Simulation summary

Compound	Symmetry	Theory	Result	experiment
Sc4C3	I-43d	diffusion Monte Carlo on cohesion (with LDA's fixed nodes)	DMC atomization energy per atom 6.025 eV per atom	-
V4O9	Pnma	r²SCAN+U	volume 11.6 Å3/atom	volume 11.76 Å³/atom (diffraction)
half-Heusler MgCuBi	F-43m	the relaxation of a second structure type (r²SCAN)	DFT energy gap difference (ZrBeSi-type minus starting phase) 0.00 eV; change in volume ΔV/V_0 upon adopting the ZrBeSi prototype structure 2.9 %	-
MnFeCo2	P4/mmm	DFT (r2SCAN)	magnetization μ_0M (r2SCAN) 2.30 T	-